Formula	Symmetry	System	Functional	Remark	Result	experiment
BaTiAu4Al4	P4mm	-	PET-OMat-S (machine-learned potential)	-	average volume per atom 20.7 Å³/atom	-
InGaO3	Cm	-	PBE+D4	-	calculated min. direct gap 1.183 eV	InGaO3 (β-Ga2O3 type, C2/m): band gap 3.3 eV (approximate)
Mn2Au	I4/mmm	-	PBE	not the ground state	average volume per atom 15.3 Å³/atom	volume 15.76 Å³/atom (diffraction)
tungsten mononitride	P6_3/mmc	-	PET-OMAD-S (machine-learned potential)	-	average volume per atom 10.0 Å³/atom	WN (P-6m2): volume 10.23 Å³/atom (diffraction)
chromium oxybromide	-	2D sheet, biaxial in-plane strain ε = -3%	optB86b-vdW	-	ionization potential (IP) 4.98 eV	-
lithium hydroxide	R3m	uniaxially strained by -1.5% along [0001]	GW (G0W0 from PBE)	-	calculated energy gap 7.77 eV	-
Fe6ZnGe	P2/m	-	PBE	-	mean Ge-site bond distance (CN = 14) 2.702 Å	-
KCo2Ga9	P6/mmm	-	MACE-MPA-0 (machine-learned potential)	-	lowest Γ-point phonon frequency excluding acoustic modes (imaginary reported as negative) 26.66 cm⁻¹	-
CdZnS2	Pmc2_1	-	HSE06@PBE	-	calculated energy gap 2.44 eV	-
CdMgBr2I2	Pmm2	+1.2% shear strain between [010] and [001]	PBE+D3(BJ)	-	mean nearest-neighbour distance 2.646 Å; shortest Cd–neighbor distance in the first coordination shell 2.638 Å; distance from Cd to its farthest first-shell neighbor 2.790 Å	-
rock-salt rubidium bromide	Fm-3m	-	MACE-MPA-0+D3(BJ) (machine-learned potential)	-	average volume per atom 40.4 Å³/atom	volume 40.65 Å³/atom (diffraction)
Ru2P3	P6_3/mmc	-	PBEsol	-	average volume per atom 14.8 Å³/atom	-
hafnium oxysulfide	P2_13	-	PBEsol	-	lowest Γ-point phonon frequency excluding acoustic modes (imaginary reported as negative) 104.0 cm⁻¹	-
Co6ZrPtGe5	P-6m2	-	PBEsol	-	volumetric mass density 9.890 g cm⁻³; mean nearest-neighbour distance 2.443 Å; lattice parameter along the a axis 4.950 Å; unit-cell parameter c 7.938 Å; mean Pt-site bond distance (CN = 6) 2.524 Å	-
Al2PAs	R3m	+3% equibiaxial strain in (0001)	PBE+D3(BJ)	-	calculated energy gap 1.33 eV	-
BaSrZrTiO6	Pmmm	-	PBE	doubtful: it includes the strain energy of another functional's geometry	ΔHf -3.17 eV atom⁻¹	-
thallium(I) iodide	-	2D sheet	HSEsol	-	ionization potential (IP) 5.62 eV	-
In4BAlAs5P	Cm	-	PET-OMat-S (machine-learned potential)	-	ΔHf -0.11 eV atom⁻¹	-
Li2BiSbO4	Pmma	-	SevenNet-l3i5 (machine-learned potential)	-	lowest Γ-point phonon frequency excluding acoustic modes (imaginary reported as negative) -200.7 cm⁻¹	-
HfSiO4	Cmmm	-	PBE	-	ΔHf -2.82 eV atom⁻¹	HfSiO4 (hafnon (zircon structure), I41/amd): formation enthalpy -2050.6 kJ/mol, or -3.5422 eV/atom (298 K, drop solution calorimetry)
lanthanum niobate	P2_1	-	PBE	doubtful: it includes the strain energy of another functional's geometry	ΔHf -3.01 eV atom⁻¹	-
CuAu-I ordered InGaAs2	-	-	PBE	doubtful	elastic modulus C13 39.54 GPa; elastic modulus C33 83.58 GPa; elastic modulus C44 39.22 GPa	-
KYSn2O6	Amm2	Amm2 symmetry before relaxation	SCAN	-	average volume per atom 13.2 Å³/atom	-
Ge3SiO8	P2	shear strain of +3% between the [001] and [010] directions	PBE	-	mean nearest-neighbour distance 1.842 Å; shortest O–neighbor distance in the first coordination shell 1.786 Å; distance from O to its farthest first-shell neighbor 2.015 Å	-
FeCuMn4O8	F-43m	-	PBEsol	-	average volume per atom 9.7 Å³/atom	-
CoSn2	I4/mcm	+1.5% biaxial strain in the (001) plane	PBEsol	-	relative change in the (001) interplanar spacing -0.878 %	-
KMgLaTeO6	F-43m	-	PBE	doubtful	calculated min. direct gap 2.259 eV	-
Ni9Pt2Mn	P4/mmm	-	MACE-MPA-0 (machine-learned potential)	-	average volume per atom 12.0 Å³/atom	-
zinc oxide	-	uniaxially strained by -2% along [1-100]	PW91	without LO-TO splitting	highest-frequency Γ mode without LO–TO splitting 550 cm⁻¹	ZnO (P63mc): highest zone-centre phonon 552 cm⁻¹ (the silent B1 mode, at 10 K, by inelastic neutron scattering, on a single crystal)
vanadium carbide	P-6m2	-1% equibiaxial strain in (0001)	PBEsol	-	DOS near EF (about ±0.2 eV) 0.910 states/eV per atom; Fermi velocity averaged over the Fermi surface 2.599 10⁵ m/s; spin polarization around the Fermi energy -11.92 %; largest atomic spin magnetic moment 0.433 μB; E_strain 3.332 meV atom⁻¹; avg. in-plane stress (+ = tension) -5.708 GPa	-
rock-salt germanium monosulfide	-	-	rev-vdW-DF2	-	average volume per atom 19.8 Å³/atom	GeS (Pnma): volume 20.48 Å³/atom (diffraction)
Li2BiNbO6	R-3	+1% biaxial strain in (0001), no Poisson relaxation	r2SCAN	-	calculated min. direct gap 1.707 eV	-